DFT results

MgSn$_{2}$Se$_{3}$ (P$\bar{3}$m1)
functional: SCAN+rVV10
average volume per atom: 25 Å^3/atom

NiO (R$\bar{3}$m), ε_[11$\bar{2}$0] = -2.25%, uniaxial
functional: DFT (PBEsol)
average volume per atom: 9 Å^3/atom
experiment: unstrained NiO (Fm-3m): volume = 9.08 Å³/atom (diffraction)

ZnS (P3m1), biaxial ε$_{∥}$ = +2%, (10$\bar{1}$0) plane
functional: PET-MAD-S 1.6 (machine-learned potential)
average volume per atom: 20 Å^3/atom
experiment: unstrained ZnS (P63mc): volume = 19.81 Å³/atom (diffraction)

CaAu$_{2}$In (Fm$\bar{3}$m)
functional: DFT (PBEsol)
average volume per atom: 21 Å^3/atom

MgTiO3 (Cmc21)
functional: DFT (r2SCAN)
average volume per atom: 10 Å^3/atom
experiment: MgTiO3 (R-3): volume = 10.26 Å³/atom (diffraction)

FeRuB$_{2}$ (Imm2)
functional: HISS
average volume per atom: 9 Å^3/atom

TiIrCu (Cmcm), 7.5 GPa
functional: PET-OMAD-S (machine-learned potential)
average volume per atom: 13 Å^3/atom

Hf$_{2}$Se (P6$_{3}$/mmc)
functional: HISS
average volume per atom: 21 Å^3/atom